Computed values

1. trigonal Al2InGa3As6 (P31m), biaxial ε_∥ = +1.6%, (0001) plane: DFT (PBEsol) total energy per atom referenced to zero strain 5.564 meV/atom, average in-plane stress (σ_xx + σ_yy)/2 (tensile > 0) 2.304 GPa
2. monoclinic HfZrO4 (P2_1/m), under biaxial strain of -1.5% in the (010) plane, other dimensions fixed: DFT (PBE) (remark: doubtful: the differences between the cells may be largely numerical noise or rounding) hole effective mass (harmonic mean over directions) 1.206 m_e
3. CsCl-type RuSi (Pm-3m), +2% biaxial strain in the (001) plane, other dimensions held: DFT (PBEsol) lowest optical phonon frequency at Γ (imaginary shown as negative) 204.5 cm^-1
4. orthorhombic Sn3GeO8 (Pmmm), biaxial ε_∥ = -0.5%, (001) plane: DFT (LDA) hole effective mass (harmonic mean over directions) 1.531 m_e
5. NiBrI (R3m), +3% biaxial strain in the (0001) plane: MACE-MPA-0+D3(BJ) (machine-learned potential) volume per atom 27.1 Å³ per atom
6. hexagonal BN (P-6m2): GFN1-xTB (tight binding) stiffness matrix element C33 9.92 GPa, stiffness matrix element C44 0.39 GPa
7. monoclinic Ta8CN7 (Pm), ε_[100] = -3%, uniaxial: DFT (r2SCAN) volume per atom 12.9 Å³ per atom
8. InSbSe3, free-standing 2D crystal: RPBE workfunction 5.27 eV
9. PtFeNi2 (Pmmm): DFT (PBE) (remark: not the ground state) theoretical energy band gap 0.00 eV
10. trigonal GaAlN2 (P3m1), under biaxial strain of -2.4% in the (0001) plane, other dimensions fixed: DFT (PBE) (remark: without LO-TO splitting) highest Γ-point phonon frequency 720 cm^-1
11. trigonal Al3N2P (P3m1): LDA+SOC density of states within about 0.2 eV of the Fermi energy 0.115 states/eV per atom
12. FeB-type TiSi: PET-OMAD-S (machine-learned potential) heat of formation -0.86 eV/atom; vs expt.: formation enthalpy -143 kJ/mol, or -0.741 eV/atom (mass spectrometry)
13. trigonal SnSi3 (P-3m1), biaxial ε_∥ = -1%, (10-10) plane: DFT (PBEsol) volume per atom 23.0 Å³ per atom
14. HfSn2Se6, free-standing 2D crystal, strained -0.75% along both in-plane axes: revPBE theoretical energy band gap 0.38 eV
15. monoclinic La2Pd2ZnSn (Pc): DFT (PBEsol) density of states within about 0.4 eV of the Fermi energy 0.698 states/eV per atom
16. monoclinic PdPTe (Cm), ε_[100] = -2%, uniaxial: MACE-MPA-0 (machine-learned potential) (remark: doubtful: it relaxed to a cell whose proportions differ from the given one's by over 8%) total energy per atom referenced to zero strain 0.981 meV/atom, uniaxial stress σ (positive in tension) -0.782 GPa
17. InGa2As3 (Imm2), at 1.5 GPa: hybrid DFT (HSE06) theoretical minimum direct band gap 1.105 eV
18. WMoS2Se2 (Pm), -4.5% biaxial strain in the (001) plane: GW (G₀W₀@PBE) (remark: doubtful) theoretical minimum direct band gap 1.505 eV; vs expt.: WMoS2Se2 (alloy, P63/mmc): optical gap 1.74 eV (nanostructure, UV-Vis absorbance)
19. hexagonal MoNbSe4 (P-6m2): PET-MAD-S 1.6 (machine-learned potential) (remark: doubtful: it includes the strain energy of another functional's geometry) heat of formation -0.84 eV/atom
20. monoclinic YSc2In3N6 (C2/m), biaxial ε_∥ = +1%, (010) plane: DFT (PBE) (remark: doubtful) electron band mass 0.21 m_e
21. As2S3, free-standing 2D crystal, -1% in-plane uniaxial strain perpendicular to the shortest lattice vector: SCAN theoretical energy band gap 2.21 eV
22. cubic In3Bi (Fm-3m): DFT (PBEsol) lowest optical phonon frequency at Γ (imaginary shown as negative) 59.02 cm^-1
23. Bi2Se2Te, free-standing 2D crystal: DFT (LDA) (remark: doubtful) E_vac − E_CBM 5.23 eV
24. cubic CsSrI3 (Pm-3m): DFT (PBE) Poisson's ratio from the Hill-averaged bulk and shear moduli 0.299, polycrystalline longitudinal sound velocity 2.392 km s⁻¹, v_t (polycrystal) 1.280 km s⁻¹, elastic Debye temperature θ_D 112.4 K